DFT-PBEsol gives ScCu2 (I4/mmm) (pressure: 5 GPa) (remark: without LO-TO splitting) a highest phonon wavenumber at q = 0 (without LO–TO splitting) of 283 cm-1.
MACE-MPA-0+D3(BJ) (machine-learned potential) gives Zn2GaAl3O8 (Cm) ((001)-plane biaxial strain: +1.5%) an E_strained − E_unstrained of 3.522 meV per atom and an average in-plane stress (σxx + σyy)/2 (tensile > 0) of 3.669 GPa.
DFT-PBE gives Li2MnF6 (P42/mnm) an elastic stiffness c44 of 26.07 GPa, a highest spin moment of any atom of 2.387 Bohr magnetons, a Voigt-Reuss-Hill Poisson ratio ν_VRH of 0.262, a longitudinal acoustic velocity (polycrystalline average) of 5.210 km s⁻¹, a speed of sound (shear waves, polycrystal) of 2.958 km s⁻¹ and a Debye temperature from elastic wave velocities of 443.6 K.
RPBE predicts that Al4P3As (R-3m) has a volume of 17.2 A^3/atom.
DFT-PBEsol gives CdZnGe2O6 (R3) (constrained to the CdZnHf2O6 lattice) an average nearest-neighbor distance ⟨dNN⟩ of 1.987 Å and an average of the 6 shortest interatomic distances from the Ge site of 1.996 Å.
MACE-MPA-0 (machine-learned potential) gives Ga3Al2Sb2As3 (R3m) a volume of 26.2 A^3/atom.
MACE-MPA-0 (machine-learned potential) gives LiMg2Ge (Fm-3m) a volume of 18.5 A^3/atom.
PET-MAD-S 1.6 (machine-learned potential) predicts that a 2D sheet of carbon (uniaxially strained in-plane by -2%, normal to a shortest lattice vector) has a min. optical phonon freq. at Γ (imag. as negative) of 801.7 cm-1.
DFT-PBEsol gives CdMn2ZnTe4 (Cm) ((001)-plane biaxial strain: -1%) a longest Cd–X distance (X = first-shell neighbor) of 2.811 Å and a lattice strain Δd/d0 of the (001) planes of 1.240 %.
DFT-PBEsol predicts that HgZnTe2 (P3m1) (constrained to the CdZnTe2 lattice) has a min. optical phonon freq. at Γ (imag. as negative) of 24.09 cm-1.
DFT-PBEsol predicts that Hg4ZnSe5 (R3m) ((0001)-plane biaxial strain: +0.5%) has a lattice strain Δd/d0 of the (0001) planes of -0.427 %.
PW91 gives YSc2In3N6 (C2/m) ((010)-plane biaxial strain: +1.5%) a directionally averaged hole effective mass (harmonic mean) of 0.566 m_0.
optB86b-vdW gives HfTi3O8 (C2/m) (+1.5% [001] uniaxial strain, lateral dimensions fixed) (remark: doubtful) an effective mass of electrons of 0.99 m_0.
DFT-PBE predicts that thallium lead iodide (Pm-3m) has a ΔEf of -0.64 eV atom⁻¹.
DFT-PBEsol predicts that HfSiC2 (Pm) has a volume of 11.5 A^3/atom.
DFT (LDA) gives δ3-molybdenum mononitride ((0001)-plane biaxial strain: +1.5%) a volume of 9.9 A^3/atom. As measured, unstrained MoN (P63mc) has a volume of 10.01 Å³/atom (diffraction).
DFT-r2SCAN predicts that Gd2SeS (R-3m) has a calculated band gap Eg of 0.00 eV.
DFT-PBE gives Pb2HfZrO6 (P4/mmm) (pressure: 5 GPa) (remark: without LO-TO splitting) a highest phonon wavenumber at q = 0 (without LO–TO splitting) of 770 cm-1.
DFT-PBEsol predicts that Zr3C2 (P63/mmc) (pressure: 4 GPa) has a dilatation ΔV/V of -2.816 %.
DFT-PBEsol gives AlPb2VO6 (Amm2) (remark: doubtful: it includes the strain energy of another functional's geometry) a ΔEf of -2.06 eV atom⁻¹.
PBE0@PBE predicts that In3Al5N8 (P3m1) (+2.25% [1-100]/[0001] shear strain) has a calculated band gap Eg of 2.11 eV.
PET-OMAD-S (machine-learned potential) gives HfSi3C2Ge2 (P3m1) (remark: doubtful: it includes the strain energy of another functional's geometry) a ΔEf of 0.10 eV atom⁻¹.
DFT-PBE predicts that Pb2CdCl6 (I4/mmm) (remark: without LO-TO splitting) has a highest phonon wavenumber at q = 0 (without LO–TO splitting) of 234 cm-1.
DFT-PBE gives Ag2Si2O5 (P2) a ΔEf of -1.83 eV atom⁻¹.